How well do first-principles methods describe UO2(IO3)2 (P21/c)?

Volume
- calculated, r²SCAN: 16.26 Å³/atom
- expt.: 16.17 Å³/atom (diffraction)